r2SCAN predicts that strontium titanium iridium oxide (Sr4Ti3IrO12) (P4/m, #83) has a vibrational free energy (50 K) of 60 meV/atom, a vibrational free energy (100 K) of 58 meV/atom, a vibrational free energy (200 K) of 48 meV/atom, a vibrational free energy (298 K) of 29 meV/atom, a vibrational free energy (600 K) of -65 meV/atom and a vibrational free energy (1000 K) of -245 meV/atom.
r2SCAN gives rubidium palladium fluoride (Rb2PdF6) (P63mc, #186) (calculated at 300 K) a lattice thermal conductivity of 0.73 W/(m K), an isotopically pure lattice thermal conductivity of 0.73 W/(m K), a lattice thermal conductivity in 100 nm grains of 0.68 W/(m K), a lattice thermal diffusivity of 0.34 mm²/s, an isochoric heat capacity of 2.14 MJ/(m³ K) and a heat capacity weighted anharmonic linewidth percent of frequency of 6.3.
r²SCAN + SOC gives p-type conduction in lithium barium niobium nitride (Li3Ba2NbN4) (C2/c, #15) a Seebeck coefficient at 600 K (doping 1e+18 per cm³) of 803 μV/K, a Seebeck coefficient at 600 K (doping 1e+19 per cm³) of 604 μV/K, a Seebeck coefficient at 600 K (doping 1e+20 per cm³) of 406 μV/K and a Seebeck coefficient at 600 K (doping 1e+21 per cm³) of 209 μV/K.
r2SCAN predicts that Ca2P2S6 (P21/c, #14) (calculated at 600 K) has a lattice thermal conductivity (a) of 0.80 W/(m K), a lattice thermal conductivity (b) of 0.82 W/(m K) and a lattice thermal conductivity (c) of 0.75 W/(m K).
r²SCAN + SOC predicts that CaCuScTe2Se (Cmcm, #63) (remark: The undoped crystal's own electrons and holes change the coefficient by 10 μV/K or more up to 10¹⁸ per cm³ at 600 K and up to 10¹⁹ at 900 K, and the second set's often at heavier doping and lower temperature too. Those values hang on the gap, and on giving electrons and holes the same relaxation time. r2SCAN usually makes a gap too narrow. HSE06 gives these bands a gap of 0.84 eV) has a undoped carriers of each sign (300 K) of 2.7e+15 per cm³, a undoped carriers of each sign (600 K) of 5.6e+17 per cm³ and a undoped carriers of each sign (900 K) of 4.8e+18 per cm³.
r2SCAN gives Li7SbO6 (R3) (remark: signs depend on the cell's orientation) an ions' part of the Pockels coefficient (r13) of -0.43 pm/V, an ions' part of the Pockels coefficient (r33) of -0.14 pm/V, an ions' part of the Pockels coefficient (r11) of 0.33 pm/V, an ions' part of the Pockels coefficient (r41) of -0.12 pm/V, an ions' part of the Pockels coefficient (r22) of -0.27 pm/V and an ions' part of the Pockels coefficient (r51) of 0.08 pm/V.
r²SCAN + SOC gives p-type conduction in 6-MnP4 (P-1, #2) (remark: The undoped crystal's own electrons and holes change the coefficient by 10 μV/K or more up to 10¹⁸ per cm³ at 600 K and up to 10¹⁹ at 900 K, and the second set's often at heavier doping and lower temperature too. Those values hang on the gap, and on giving electrons and holes the same relaxation time. r2SCAN usually makes a gap too narrow. HSE06 gives these bands a gap of 1.61 eV) a Seebeck coefficient at 600 K (doping 1e+18 per cm³) of 519 μV/K, a Seebeck coefficient at 600 K (doping 1e+19 per cm³) of 484 μV/K, a Seebeck coefficient at 600 K (doping 1e+20 per cm³) of 297 μV/K and a Seebeck coefficient at 600 K (doping 1e+21 per cm³) of 153 μV/K.
r2SCAN predicts that farringtonite (Mg3(PO4)2) has an isochoric specific heat at 298 K of 0.793 J/(g K).
In experiments on LiAl(PO4)(OH) (P-1), the volume is 8.90 Å³/atom (diffraction). r2SCAN gives LiAl(PO4)(OH) (P-1) a volume of 8.9 Å³/atom.
r²SCAN+U gives LaCrTeO6 (P-31c, #163) a specific heat at 300 K of 0.403 J/(g K).
r²SCAN + SOC predicts that Zn4OS3 (P-43m, #215) has a undoped carriers of each sign (900 K) of 4.8e+15 per cm³.
r2SCAN gives the Ir 4f level in iridium germanide (IrGe) (Pnma, #62) (reference: iridium, in space group 225) a binding energy from the Fermi level of 59.85 eV, a binding energy shift of -0.95 eV, an initial state part of the shift of -1.20 eV and a screening part of the shift of 0.25 eV.
r²SCAN + SOC predicts that holes in C4H14O6P2Sn (P21/c) (remark: The holes are so heavy that they may hop rather than move in bands, which the calculation assumes) has a Seebeck coefficient at 300 K (doping 1e+18 per cm³) of 718 μV/K, a Seebeck coefficient at 300 K (doping 1e+19 per cm³) of 519 μV/K, a Seebeck coefficient at 300 K (doping 1e+20 per cm³) of 320 μV/K and a Seebeck coefficient at 300 K (doping 1e+21 per cm³) of 121 μV/K.
r²SCAN + SOC gives bismuth copper oxide (BiCuO2) (C2/m, #12) (remark: The undoped crystal's own electrons and holes change the coefficient by 10 μV/K or more up to 10¹⁹ per cm³ at 900 K, and the second set's often at heavier doping and lower temperature too. Those values, of which some even have their sign reversed, hang on the gap, and on giving electrons and holes the same relaxation time. r2SCAN usually makes a gap too narrow. HSE06 gives these bands a gap of 1.86 eV) a undoped carriers of each sign (600 K) of 1.5e+16 per cm³ and a undoped carriers of each sign (900 K) of 6.4e+17 per cm³.
r2SCAN gives perovskite CaHfS3 (calculated at 300 K) a lattice thermal conductivity within one 100 nm grain (a) of 1.8 W/(m K), a lattice thermal conductivity within one 100 nm grain (b) of 1.8 W/(m K) and a lattice thermal conductivity within one 100 nm grain (c) of 1.6 W/(m K).
HSE06 + SOC gives p-type conduction in Sr2Al2SiO7 (P21, #4) (remark: The holes are so heavy that they may hop rather than move in bands, which the calculation assumes) a Seebeck coefficient at 900 K (doping 1e+18 per cm³) of 810 μV/K, a Seebeck coefficient at 900 K (doping 1e+19 per cm³) of 612 μV/K, a Seebeck coefficient at 900 K (doping 1e+20 per cm³) of 413 μV/K and a Seebeck coefficient at 900 K (doping 1e+21 per cm³) of 214 μV/K.
r2SCAN predicts that barium zirconium iridium oxide (Ba3ZrIr2O9) (P63/mmc, #194) (calculated at 300 K) has a median free path (heat carriers) of 35 nm, a median speed (heat carriers) of 2.6 km/s and a median lifetime (heat carriers) of 14 ps.
r²SCAN+U predicts that nickel uranium oxide (NiU2O6) (P321, #150) has a highest phonon frequency of 740 cm-1, a mean phonon frequency of 305 cm-1, a Debye temperature of the mean phonon frequency of 585 K, a widest phonon gap of 105 cm-1, a zero point energy of 56.7 meV/atom and an isochoric specific heat at 298 K of 0.291 J/(g K).
r2SCAN gives K2Zr(BO3)2 (R-3m, #166) (calculated at 300 K) a median speed (heat carriers along the worst direction) of 2.2 km/s and a median lifetime (heat carriers along the worst direction) of 5.4 ps.
HSE06 + SOC predicts that p-type conduction in CuPt-ordered InAs0.5P0.5 has a Seebeck coefficient at 600 K (doping 1e+18 per cm³) of 540 μV/K, a Seebeck coefficient at 600 K (doping 1e+19 per cm³) of 348 μV/K, a Seebeck coefficient at 600 K (doping 1e+20 per cm³) of 184 μV/K and a Seebeck coefficient at 600 K (doping 1e+21 per cm³) of 76 μV/K.
r2SCAN predicts that tantalum palladium sulfide (Ta2Pd3S8) (Pbam, #55) (calculated at 300 K) has a median speed (heat carriers along the worst direction) of 1.3 km/s and a median lifetime (heat carriers along the worst direction) of 83 ps.
r2SCAN predicts that barium zirconium tin oxide (Ba2ZrSnO6) (Fm-3m, #225) has a mean on site force constant (Ba) of 101 N/m, a mean on site force constant (Zr) of 358 N/m, a mean on site force constant (Sn) of 415 N/m and a mean on site force constant (O) of 168 N/m.
r²SCAN + SOC predicts that copper magnesium titanium selenide (Cu2MgTiSe4) (I-42m, #121) (remark: The undoped crystal's own electrons and holes change the coefficient by 10 μV/K or more up to 10¹⁸ per cm³ at 600 K and up to 10¹⁹ at 900 K, and the second set's often at heavier doping and lower temperature too. Those values hang on the gap, and on giving electrons and holes the same relaxation time. r2SCAN usually makes a gap too narrow. HSE06 gives these bands a gap of 1.71 eV) has a undoped conductivity over relaxation time (a, 600 K) of 0.0019 ×10¹⁸ per Ω m s, a undoped conductivity over relaxation time (a, 900 K) of 0.062 ×10¹⁸ per Ω m s, a undoped conductivity over relaxation time (c, 600 K) of 0.0025 ×10¹⁸ per Ω m s and a undoped conductivity over relaxation time (c, 900 K) of 0.067 ×10¹⁸ per Ω m s.
r²SCAN + SOC predicts that holes in Sr2CaWO6 (Fm-3m) has a Seebeck coefficient at 600 K (doping 1e+18 per cm³) of 821 μV/K, a Seebeck coefficient at 600 K (doping 1e+19 per cm³) of 622 μV/K, a Seebeck coefficient at 600 K (doping 1e+20 per cm³) of 424 μV/K and a Seebeck coefficient at 600 K (doping 1e+21 per cm³) of 228 μV/K.